Simulation summary

tetragonal Hf5MnZn4 [P4/mmm] by r²SCAN (remark: metallic, and in good metals electrons carry most of the heat) → Wiedemann–Franz estimate of κe at T = 300 K 23 W/m-K, K/G 2.09, longitudinal sound velocity 4.33 km s⁻¹, transverse speed of sound 2.34 km s⁻¹, average speed of sound 2.62 km s⁻¹, Debye temperature (ΘD) 301 K, κL,min 0.75 W/m-K
ScPd5As [P4/mmm] by r²SCAN (remark: metallic, and in good metals electrons carry most of the heat) → Wiedemann–Franz estimate of κe at T = 300 K 43 W/m-K, K/G 2.61, longitudinal sound velocity 5.00 km s⁻¹, transverse speed of sound 2.52 km s⁻¹, average speed of sound 2.82 km s⁻¹, Debye temperature (ΘD) 333 K, κL,min 0.88 W/m-K
L12 lanthanum tristannide [Pm-3m] by r²SCAN (remark: metallic, and in good metals electrons carry most of the heat) → Wiedemann–Franz estimate of κe at T = 300 K 28 W/m-K, K/G 2.43, longitudinal sound velocity 3.51 km s⁻¹, transverse speed of sound 1.81 km s⁻¹, average speed of sound 2.03 km s⁻¹, Debye temperature (ΘD) 200 K, κL,min 0.43 W/m-K [lab value: Debye temperature = 205 K (calorimetric, experimental value quoted from Bucher et al.)]
hexagonal YCuP [P-6m2] by r²SCAN (remark: metallic, and in good metals electrons carry most of the heat) → Wiedemann–Franz estimate of κe at T = 300 K 23 W/m-K, K/G 1.45, longitudinal sound velocity 6.22 km s⁻¹, transverse speed of sound 3.73 km s⁻¹, average speed of sound 4.13 km s⁻¹, Debye temperature (ΘD) 473 K, κL,min 1.1 W/m-K